Task: estimate the r2SCAN+D3(BJ)-ATM result for CsRbNaAs [No. 186] (at p = 1 GPa).
Answer: volume 35.1 Å³/atom

Q: What does HSE06 give for ordered Ta1.5Nb0.5O5 [No. 8]?
A: The volume is 13.7 Å³/atom.

Task: estimate the PBEsol result for La2NAs [No. 129].
Answer: volume 24.0 Å³/atom

Task: estimate the SevenNet-0 (machine-learned potential) result for Mn5Ni [Amm2].
Answer: volume 11.0 Å³/atom

Q: What does HSE06 give for TaP [I41md] (+2% uniaxial strain along [001])?
A: The volume is 15.8 Å³/atom.

Q: What does r2SCAN give for Mg3Zn3S4Te2 [No. 156]?
A: The volume is 24.2 Å³/atom.

Q: What does r2SCAN give for Al6GaP4As3 [No. 160] (-1.6% (0001) biaxial strain)?
A: The volume is 20.9 Å³/atom.

Task: estimate the HSE06+D3 result for AuCl3 [P21/c] (at 1.5 GPa).
Answer: volume 25.1 Å³/atom
Experiment gives AuCl3 (P21/c) at ambient pressure a volume of 26.81 Å³/atom (diffraction).